DFT results

| compound | space group | case | functional | result | measured |
|---|---|---|---|---|---|
| La<sub>2</sub>Au<sub>3</sub>Si | Pmm2 | - | PBEsol | bulk modulus 88 GPa | - |
| nickel sulfarsenide (NiAsS) | Pmn2<sub>1</sub> | - | BEEF-vdW | density of states within about 0.2 eV of the Fermi level 0.619 states/eV per atom | - |
| half-Heusler TiIrAs | F-43m | biaxially strained by +0.5% in the (001) plane | PBEsol | volume 17.0 Å³ per atom | - |
| alpha-tin | - | biaxially strained by +1.2% in the (001) plane | TM | volume 34.8 Å³ per atom | unstrained Sn (Fd-3m): volume = 34.19 Å³/atom (diffraction) |
| Zr<sub>2</sub>AgIn | Cmmm | - | RPA@r2SCAN | formation energy -0.19 eV per atom | - |
| B3 beryllium sulphide | - | uniaxial [001] strain of +1% | r2SCAN | lowest optical phonon at the zone centre (negative if imaginary) 551.7 cm⁻¹ | - |
| Zn<sub>2</sub>Sn<sub>3</sub>O<sub>8</sub> | C2/m | - | r2SCAN | highest zone-centre vibration of the computed cell 676.7 cm⁻¹ | - |
| TaMnRu<sub>2</sub> | P4/mmm | - | optB88-vdW+SOC | theoretical band gap 0.00 eV | - |
| Fr2LuAgBr6 | Fm-3m | -0.75% uniaxial strain along [110] | PBEsol | volume 33.6 Å³ per atom | - |
| SnSi<sub>5</sub>C<sub>6</sub> | P3m1 | - | r2SCAN | hole mass (harmonic mean over directions) 0.606 m_e | - |
| MgLa2GeO6 | R-3 | +2% uniaxial strain along [11-20] | HSE12+SOC | volume 11.7 Å³ per atom | - |
| SrHgO2 | P63/mmc | - | r2SCAN+D3(BJ)-ATM | lowest optical phonon at the zone centre (negative if imaginary) 15.22 cm⁻¹; mean electronic relative permittivity 3.569; long-wavelength refractive index (mean over directions) 1.889; birefringence (extraordinary less ordinary index) 0.273 | - |
| Hf2N2Te | Immm | - | MACE-MPA-0 (machine-learned potential) | shear modulus (Hill average) 39.69 GPa; Young's modulus (Hill average) 103.6 GPa; Poisson's ratio (Hill average) 0.305; longitudinal speed of sound in a polycrystal 3.967 km/s; transverse speed of sound in a polycrystal 2.099 km/s; elastic Debye temperature 262.3 K | - |
| Cd<sub>3</sub>HgS<sub>4</sub> | P-43m | - | PBEsol | theoretical band gap 0.58 eV | - |
| Cd<sub>2</sub>ZnSe<sub>2</sub>Te | Imm2 | - | MACE-MPA-0 (machine-learned potential) | highest zone-centre vibration of the computed cell 183.7 cm⁻¹ | - |
| AlAsO4 | P21 | - | HSE06 | volume 17.1 Å³ per atom | AlAsO4 (P3121): volume = 13.68 Å³/atom (diffraction) |
| MnHfCl<sub>6</sub> | R-3 | - | PBEsol | lowest optical phonon at the zone centre (negative if imaginary) 83.66 cm⁻¹ | - |
| La<sub>2</sub>SbSe | P4/mmm | - | r2SCAN | resistivity times mean free path, ρλ (in the basal plane) 22.84 10⁻¹⁶ Ω m²; resistivity times mean free path, ρλ (along c) 21.62 10⁻¹⁶ Ω m² | - |
| V<sub>4</sub>Cr | R-3m | - | MACE-MPA-0 (machine-learned potential) | bulk modulus 219 GPa | - |
| Mg<sub>2</sub>Rh<sub>4</sub>AlSi | P4/mmm | - | MACE-MPA-0 (machine-learned potential) | bulk modulus 171 GPa | - |
| K3SbSe3 | R3m | - | r2SCAN | volume 33.8 Å³ per atom | K3SbSe3 (P213): volume = 33.51 Å³/atom (diffraction) |
| CaZnOTe | P6<sub>3</sub>mc | - | SCAN | hole mass (harmonic mean over directions) 0.311 m_e | - |
| In2Ga4AlSb7 | Imm2 | - | HSE06 | theoretical smallest direct gap 0.704 eV | - |
| SrMgO<sub>4</sub> | C2 | - | r2SCAN | lattice constant a 6.529 Å; lattice constant b 3.782 Å; lattice constant c 6.671 Å; density 3.979 g/cm³; mean distance to the nearest neighbour 1.762 Å; β of the conventional cell 116.9 ° | - |